Computed values

## InPtY₂ in P4/mmm
r2SCAN meta-GGA results
volume: 23.9 Å³/atom

## Sn₂ZrHfSe₈ in P1̄
r²SCAN+D3(BJ) results
volume: 26.1 Å³/atom

## Ga₂MoTi₂ in C2/m
AM05 results
volume: 15.2 Å³/atom

## Hg₄ZnMgSe₄Te₂ in Cm
GGA-PBEsol results
volume: 29.0 Å³/atom

## epsilon-Bi2O3 in Pccn, -3% biaxial strain in the (100) plane
r2SCAN meta-GGA results
volume: 17.8 Å³/atom
observed: unstrained Bi2O3 (Pccn): volume 17.62 Å³/atom (293 K, diffraction)

## Cs3TlF4 in R3m, +1% biaxial strain in the (0001) plane
PET-MAD-S 1.6 (machine-learned potential) results
volume: 26.5 Å³/atom

## Ba₂F₅ in Ibam
GGA-PBEsol results
volume: 16.4 Å³/atom

## YBa₃ in Fm3̄m
r2SCAN meta-GGA results
volume: 52.6 Å³/atom

## BiCo₂Zr₂Sb in P4̄m2, superlattice with 2/2 periodicity
PET-OMat-S (machine-learned potential) results
volume: 19.5 Å³/atom

## PdCeAs in P6₃/mmc
DFT-LDA results
volume: 20.1 Å³/atom

## PbMgSeS in P1
DFT-LDA results
volume: 23.9 Å³/atom

## Pd₈Mo₃Nb in C2/m
mBEEF results
volume: 14.7 Å³/atom

## HfSnO4 in Pnc2
GGA-PBEsol results
volume: 12.0 Å³/atom

## wurtzite BeS in P6₃mc
mBEEF results
volume: 14.4 Å³/atom

## VTa₂TiC₂ in Pm
GGA-PBEsol results
volume: 12.6 Å³/atom

## Rh₂W in Immm
GGA-PBEsol results
volume: 14.1 Å³/atom

## SnCaSr₂Te₄ in P2/m
GGA-PBEsol results
volume: 33.8 Å³/atom

## Ga3Al2As5 in Imm2
GGA-PBEsol results
volume: 22.7 Å³/atom

## TiBaAs₂ in P6₃/mmc
GGA-PBEsol results
volume: 23.6 Å³/atom

## RbCsH₄N₂ in Pm
DFT-LDA results
volume: 14.9 Å³/atom

## TaLaBa₂O₆ in R3̄, +1.2% isotropic strain within the (101̄0) plane
HSE06 hybrid DFT results
volume: 16.3 Å³/atom

## Ga₃Al₂N₄P in Imm2
PET-OMat-S (machine-learned potential) results
volume: 12.8 Å³/atom

## NbLaO₄ in I4₁/amd
r²SCAN+rVV10 results
volume: 16.4 Å³/atom
observed: NbLaO4 (C2/c): volume 13.95 Å³/atom (diffraction)

## MgCd₄S₃Te₂ in R3m
r2SCAN meta-GGA results
volume: 28.5 Å³/atom

## Pt₂ZrS₃Se₃ in P3m1
HSE06+D3(BJ) results
volume: 19.4 Å³/atom

## Sr2TlInBr2Cl4 in P1
MACE-MPA-0 (machine-learned potential) results
volume: 36.8 Å³/atom

## CaGa2Se4 in I422
r2SCAN meta-GGA results
volume: 25.4 Å³/atom
observed: CaGa2Se4 (Fddd): volume 25.00 Å³/atom (diffraction)

## LaZnAl in P4/nmm
optB88-vdW results
volume: 23.3 Å³/atom

## Pd₆Cd₃MgSi₂ in R3m
GGA-PBEsol results
volume: 16.0 Å³/atom

## LiCdAs in P63mc
PET-OMAD-S (machine-learned potential) results
volume: 20.0 Å³/atom

## Bi₂HfBa in R3̄m
HSE06 hybrid DFT results
volume: 34.0 Å³/atom

## anatase TiO₂ in I4₁/amd, +1.5% strain applied along the [110] axis
r2SCAN meta-GGA results
volume: 11.5 Å³/atom
observed: unstrained TiO2 (I41/amd): volume 12.01 Å³/atom (diffraction)